Calculated properties

* CuIn2Pd5 (112) surface in P4/mmm: r2SCAN meta-GGA WF 4.64 eV
* Cd8Li3 in R-3m: r2SCAN+rVV10 cell volume per atom 19.1 Å3/atom
* Al2Li3Zn in P21/m: isotropic Eliashberg theory in r2SCAN isotropic Migdal–Eliashberg critical temperature 0.0 K
* NiPdTe in Pnma, (100) surface, no spin: r2SCAN meta-GGA surface energy 0.81 J/m²
* xenotime-type O4PSc: r2SCAN meta-GGA magnetization M 0.00 μB/atom
* Cu6MnNbSe8 in F-43m: HSE06 hybrid DFT computed band gap Eg 0.58 eV
* Gd2NaTe3 (010) surface in Immm: r2SCAN meta-GGA surface energy 0.35 J/m²
* AgBaZn (10-11) surface in P-6m2: r2SCAN meta-GGA surface energy 0.52 J/m²
* H4Li3Rh in Cmcm: r2SCAN meta-GGA mass density 2.90 g/cm3, E_hull (compound itself excluded from the hull) -15 meV per atom, E_coh 2.91 eV atom⁻¹
* α-GeTe in R3m: r2SCAN+rVV10 cell volume per atom 27.2 Å3/atom [experiment: GeTe (Fm-3m): volume = 26.81 Å³/atom (diffraction)]
* Os3Si7 in Im-3m, (411) surface: r2SCAN meta-GGA surface energy 1.54 J/m²
* S2SeZn3 in Cc, temperature: 300: Boltzmann equation in PBEsol PBEsol-BTE ⟨κ_lat⟩ at 300 K 17.48 W/m-K, phonon thermal conductivity κph in the direction where it is lowest, from the Boltzmann equation with the PBEsol functional at 300 K 15.93 W/m-K, κL,max/κL,min at 300 K from the PBEsol phonon BTE 1.18, mean relative phonon linewidth at 300 K (BTE, PBEsol) 1.36 %
* La6Si2Zn in Ama2: r2SCAN meta-GGA cell volume per atom 29.1 Å3/atom
* Ga3GeRhY in I4/mmm, no spin: r2SCAN meta-GGA mass density 6.93 g/cm3, E_coh 4.19 eV atom⁻¹, electronic DOS g(EF) 0.45 per eV per atom
* Ga3Ru4Sc (112) surface in Pmmm: r2SCAN meta-GGA WF 4.46 eV
* GeY2 (101) surface in Pnma: r2SCAN+rVV10 surface energy 1.23 J/m²